formula; symmetry; case; theory; remark; result; measured
NaV2S2O; P4/mmm; -; DFT-r2SCAN; -; "ρ_calc 3.311 g/cm3; average nearest-neighbor distance 2.366 Å; cell length a 3.905 Å; length of lattice vector c 6.742 Å; average of the 22 shortest interatomic distances from the Na site 3.623 Å"; -
TaVW6; Cmmm; -; DFT-HSE06; -; atomic volume 15.7 Å^3/atom; -
NiIrPt4Al8; P2/m; -; rev-vdW-DF2; -; E_f -0.93 eV atom⁻¹; -
GaAlB2P4; P3m1; -; DFT-r2SCAN; -; reciprocal of the direction-averaged inverse hole effective mass 0.373 m_e; -
Zr3Ga; Pm-3m; -; revTPSS; -; atomic volume 20.0 Å^3/atom; -
Cs2PdO2; Immm; -; DFT-PBEsol; -; minimum optical phonon frequency ω_min at the Γ point (imaginary modes negative) 52.04 cm-1; -
Cs3H2F; P-3m1; -; PBE0; -; "photon energy at which the absorption coefficient reaches 10 μm⁻¹ 4.784 eV; reflectance at 589 nm 5.603 %; RI at 589 nm 1.620; extinction coefficient k at 589 nm 0.000; RI at 193 nm 1.850; extinction coefficient k at 193 nm 0.317"; -
kesterite Cu2ZnSnSe4; I-4; -2% uniaxial strain along [100]; DFT-r2SCAN; -; atomic volume 23.0 Å^3/atom; unstrained Cu2ZnSnSe4 (I-42m): volume 22.93 Å³/atom (diffraction)
BiSb5Te9; P3m1; using the InSb5Te9 cell parameters; rVV10; -; "shear modulus (VRH average) 22.51 GPa; Young's modulus E in the Hill approximation 56.87 GPa; elastic tensor component C11 75.26 GPa; elastic tensor component C12 21.66 GPa; elastic tensor component C13 29.24 GPa; elastic tensor component C33 52.24 GPa"; -
La6Sn3N2; I4/mmm; -; MACE-MPA-0 (machine-learned potential); -; "elastic tensor component C44 15.84 GPa; Poisson's ratio (Hill) 0.311; polycrystalline longitudinal elastic wave velocity v_l 3.367 km s⁻¹; polycrystalline transverse sound velocity 1.763 km s⁻¹; Debye temperature derived from elastic moduli 189.8 K"; -
KBaP; F-43m; +2.4% biaxial strain in the (110) plane, other dimensions held; rSCAN; doubtful; reciprocal of the direction-averaged inverse hole effective mass 1.439 m_e; -
Sn2Ge2Si3; R3m; -0.8% isotropic strain within the (0001) plane; DFT-PBEsol; -; "energy difference ΔE with respect to the unstrained lattice 1.592 meV atom⁻¹; mean in-plane stress σ_∥ (positive = tensile) -1.237 GPa"; -
sulphur (S); C2/c; pressurized to 2 GPa; HSE06+D3; -; "largest S–ligand distance in the first coordination shell 2.052 Å; (V − V_0)/V_0 -16.69 %"; -
FePd4Ni4; I4/mmm; +1.5% biaxial strain in the (110) plane; PET-OMat-S (machine-learned potential); -; "energy difference ΔE with respect to the unstrained lattice 3.111 meV atom⁻¹; mean in-plane stress σ_∥ (positive = tensile) 2.475 GPa"; -
HfNiGe; P-62m; -; PET-OMat-S (machine-learned potential); -; atomic volume 15.4 Å^3/atom; -
PtNi6Cu; P4/mmm; -; DFT-r2SCAN; -; "polycrystalline transverse sound velocity 2.937 km s⁻¹; Debye temperature derived from elastic moduli 435.4 K"; -
LaY2B6; R-3m; +3% isotropic strain within the (0001) plane; DFT (LDA); -; electronic DOS in a window of about ±0.2 eV centered on the Fermi energy 0.405 states/eV per atom; -
BaMo2O4; Imma; -; DFT-PBEsol; -; total magnetic moment per atom 0.00 Bohr magnetons per atom; -
VCoFe; P4/nmm; -; MACE-MPA-0 (machine-learned potential); -; atomic volume 11.9 Å^3/atom; -
Sc5Mn4Pd; P4/mmm; -; DFT-r2SCAN; -; "electronic DOS in a window of about ±0.2 eV centered on the Fermi energy 1.055 states/eV per atom; spin polarization near E_F -36.95 %; maximum atom-resolved spin moment 3.879 μB"; -
hexagonal close-packed ruthenium metal; -; uniaxially strained by +1.5% along [11-20]; PBEsol+DMFT; -; "largest long-lived d-shell local moment in the paramagnetic state 0.092 μB; maximum equal-time d-shell moment 1.589 μB; quasiparticle mass enhancement factor m*/m_b 1.191"; -
C22F14; P21/c; -1% biaxial strain in the (010) plane; HSE12; -; conduction-band effective mass 2.83 m_e; -
Ni3AgSn2Sb; Cm; pressurized to 12 GPa; WC; -; atomic volume 15.8 Å^3/atom; -
Eu2Au4GaGe3; P-4m2; -; DFT-PBEsol; -; "electronic DOS in a window of about ±0.2 eV centered on the Fermi energy 1.241 states/eV per atom; spin polarization near E_F 67.29 %; maximum atom-resolved spin moment 6.498 μB"; -